NaCl-type silver iodide; vdW-DF3-opt2; volume per atom: 28.0 Å3/atom; vs measured: AgI (P6mm): volume 34.45 Å³/atom (diffraction)